Computed values

crystal  symmetry  case  experiment  method  remark  result
GeSb2STe3  -  two-dimensional structure, in-plane uniaxial ε = +3%, ⊥ shortest lattice translation  -  DFT (PBEsol)  -  E_strain 4.358 meV atom⁻¹; 2D uniaxial stress σ (positive in tension) 2.338 N/m
hcp Cu  -  -  -  EAM (force field)  -  c44 29.25 GPa
Bi2WO6  Cmce  -  -  r2SCAN meta-GGA  -  computed energy band gap 1.01 eV
rutile-type IrO2  -  (001) plane strained biaxially by -3%  unstrained IrO2 (P42/mnm): volume = 10.68 Å³/atom (diffraction)  PET-OMAD-S (machine-learned potential)  -  cell volume per atom 10.1 Å³ per atom
TaO2  Pa-3  -  TaO2 (I41/a): volume = 11.31 Å³/atom (diffraction)  rVV10  -  cell volume per atom 11.2 Å³ per atom
NaLaZr2O6  I-42m  (001) plane strained biaxially by -3%  -  SevenNet-0 (machine-learned potential)  -  E_strain 20.67 meV atom⁻¹; average of the two in-plane principal stresses (tension taken as positive) -8.164 GPa
Pb2HfTiO6  I4/m  +1.5% [100] uniaxial strain  -  DFT (PBE)  -  E_strain 1.667 meV atom⁻¹; uniaxial stress (+ tensile, − compressive) 2.862 GPa
FeO  I-4m2  -  FeO (Fm-3m): ordered moment = 4.03 μB (for Fe, for the composition Fe₀.₉₉O, at 8 K, by neutron diffraction, on a powder)  WC  -  mean density of states in a window of roughly ±0.4 eV centred on E_F 1.104 states/eV per atom; largest local spin magnetic moment μ_spin 2.504 μ_B
Pb3SnSeTe3  P4/mmm  -  -  DFT-LDA  -  polycrystalline shear modulus in the Voigt-Reuss-Hill approximation 31.50 GPa; VRH-averaged elastic modulus E 78.46 GPa; c11 93.34 GPa; c12 56.14 GPa; c13 6.35 GPa; c33 138.1 GPa
TiV4CuBi2  I4/mcm  -  -  DFT (PBE)  -  net magnetization 0.00 μB per atom
Al2AsSb  P3m1  (0001) plane strained biaxially by -1%  -  HSE06@PBE  -  computed E_g^dir 1.131 eV
CaHgFe4O8  R3m  -  -  DFT (PBE)  -  mean density of states in a window of roughly ±0.4 eV centred on E_F 0.495 states/eV per atom; spin polarization near the Fermi level -22.94 %; largest local spin magnetic moment μ_spin 3.529 μ_B
SnHgSe2  Cm  -  -  PET-OMat-S+D3(BJ) (machine-learned potential)  without LO-TO splitting  maximum zone-center phonon frequency (no LO-TO splitting) 205 cm-1
HfSe2  Pa-3  -  -  PET-MAD-S 1.6+D3(BJ) (machine-learned potential)  -  cell volume per atom 23.5 Å³ per atom
Mo4Se5Te3  Pm  (001) plane strained biaxially by -1%  -  r2SCAN+D3(BJ)-ATM  -  cell volume per atom 22.4 Å³ per atom
LaNaO2  R-3m  -  -  DFT (PBEsol)  -  calculated density 4.064 g/cm3; average nearest-neighbor distance 2.217 Å; cell parameter a 3.743 Å; c 19.59 Å; average nearest-neighbor distance at the 2-coordinate Na site 2.145 Å